Simulation summary

Task: estimate the r2SCANh result for La4MgW8O27 (No. 165).
Answer: theoretical Eg 0.00 eV

Q: What does DFT-HSE06 give for LiAgTiO3 (C2/m)?
A: The theoretical Eg is 3.20 eV.

Task: estimate the GW (G₀W₀@HSE06) result for PtTiO4 (No. 65) (start: HSE06).
Answer: theoretical Eg 1.73 eV

Task: estimate the DFT-r2SCAN result for BaLaNbVO6 (No. 82).
Answer: theoretical Eg 0.47 eV

Q: What does DFT-HSE06 give for Sn23O44 (No. 10)?
A: The theoretical Eg is 1.14 eV.

Q: What does r2SCAN+rVV10 give for ordered Mg0.25Cd0.75Te (No. 38)?
A: The theoretical Eg is 1.53 eV.

Task: estimate the TASK result for cubic BP.
Answer: theoretical Eg 1.48 eV
Experiment gives BP (F-43m) a band gap of 2.1 eV (indirect).

Task: estimate the r2SCAN+U result for Cu3In2GaO6 (No. 193).
Answer: theoretical Eg 1.06 eV

Task: estimate the DFT-r2SCAN result for Ca2Mg2Cu6Zn9 (No. 166).
Answer: theoretical Eg 0.00 eV

Q: What does DFT-HSE06 give for PdSiS3 (No. 12)?
A: The theoretical Eg is 2.33 eV.

Q: What does DFT-HSE06 give for SrCdSi (No. 216)?
A: The theoretical Eg is 0.98 eV.

Task: estimate the DFT-HSE06 result for Ni4Ta2O9 (P-3c1).
Answer: theoretical Eg 4.64 eV

Task: estimate the r2SCAN+rVV10 result for Nd2O2(SO4) (No. 15) (remark: 4f levels left out).
Answer: theoretical Eg 5.77 eV

Q: What does r2SCAN+rVV10 give for MgGeN2 (No. 115)?
A: The theoretical Eg is 2.34 eV.
When MgGeN2 (Pna21) is measured, the band gap is 4.28 eV (film, optical transmittance).

Q: What does DD-r2SCANH with spin-orbit coupling give for MgBe3Te4 (No. 31)?
A: The theoretical Eg is 3.19 eV.

Task: estimate the r2SCAN+rVV10 result for Al3SbTe3 (No. 38).
Answer: theoretical Eg 0.99 eV

Q: What does DFT-HSE06 give for Sn2GeRuS4 (No. 36)?
A: The theoretical Eg is 2.31 eV.

Q: What does TASK give for Ti2SnO6 (P-31m)?
A: The theoretical Eg is 2.88 eV.

Q: What does DFT-r2SCAN give for W5Mo4Re3C12 (No. 174)?
A: The theoretical Eg is 0.00 eV.

Task: estimate the DFT-HSE06 result for Na4Ni2Si19 (P4232).
Answer: theoretical Eg 0.00 eV

Task: estimate the DFT-HSE06 result for LiAlSi7As2 (No. 12).
Answer: theoretical Eg 1.16 eV

Task: estimate the DD-r2SCANH with spin-orbit coupling result for ZnCN2 (R-3m).
Answer: theoretical Eg 4.23 eV
In the lab, ZnCN2 (I-42d) shows a band gap of 4.32 eV (indirect gap).

Task: estimate the DFT-r2SCAN result for ScRh2Ga9 (No. 87).
Answer: theoretical Eg 0.00 eV

Task: estimate the DFT-HSE06 result for KMgBO3 (No. 198).
Answer: theoretical Eg 6.31 eV

Q: What does DFT-HSE06 give for RuSi2Se2 (No. 14)?
A: The theoretical Eg is 1.35 eV.

Task: estimate the DFT-HSE06 result for Sn2SbTe2 (No. 31) (remark: without spin-orbit coupling).
Answer: theoretical Eg 0.08 eV

Task: estimate the HSEsol result for ScP (No. 216).
Answer: theoretical Eg 2.33 eV
Experimentally, ScP (Fm-3m) has a band gap of 1.1 eV.

Task: estimate the r2SCAN0 result for Pt2Hf3O10 (No. 12).
Answer: theoretical Eg 4.21 eV

Task: estimate the DFT-HSE06 result for Li3InP2 (No. 137).
Answer: theoretical Eg 1.77 eV
When Li3InP2 (I41/acd) is measured, the band gap is 1.99 eV (powder, UV-Vis reflectance).

Task: estimate the DFT-HSE06 result for Sn2GeTe3 (No. 36).
Answer: theoretical Eg 0.70 eV

Q: What does DFT-HSE06 give for ordered Ga2Te1.5Se1.5 (No. 1)?
A: The theoretical Eg is 2.00 eV.

Task: estimate the an optimally tuned hybrid with spin-orbit coupling result for MoO3 (Amm2).
Answer: theoretical Eg 3.02 eV
In the lab, MoO3 (Pnma) shows a band gap of 2.9 eV.